MnPd6Ta (space group P4/mmm, no. 123)
functional: LDA
remark: doubtful: it includes the strain energy of another functional's geometry
E_f: -0.35 eV atom⁻¹

PdAl8 (space group I4/mmm)
functional: PET-MAD-S 1.6 (machine-learned potential)
E_f: -0.19 eV atom⁻¹

A15 Nb3Sn (space group Pm-3n)
functional: PBEsol
E_f: -0.23 eV atom⁻¹
experimental value: NbSn0.3333 (alloy, Pm-3n): formation enthalpy = -21.59 kJ/mol (298 K, Knudsen effusion mass spectrometry at high temperature)

Al4Ga2LaZn (space group P4/mmm, no. 123)
functional: TM
E_f: -0.28 eV atom⁻¹

PtV2S6 (space group C2/m)
functional: LDA
remark: doubtful: it includes the strain energy of another functional's geometry
E_f: -0.84 eV atom⁻¹

In3Ga2N2Sb3 (space group C2)
functional: optB88-vdW
remark: doubtful: it includes the strain energy of another functional's geometry
E_f: -0.04 eV atom⁻¹

bismuth nickelate (space group R-3c, no. 167)
functional: PBEsol
E_f: -1.05 eV atom⁻¹

Ga2PdPt3Y2 (space group P3m1, no. 156)
functional: HSE06
E_f: -1.19 eV atom⁻¹

C5Hf4Ta (space group I4/m, no. 87)
functional: PET-OMat-S (machine-learned potential)
E_f: -0.97 eV atom⁻¹

Cu7Zn (space group Fm-3m, no. 225)
functional: r2SCAN
E_f: -0.03 eV atom⁻¹

Au2MgSe4Sn (space group I-4, no. 82)
functional: r2SCAN
E_f: -0.43 eV atom⁻¹

CuGe4 (space group P3121, no. 152)
functional: PBEsol
E_f: 0.15 eV atom⁻¹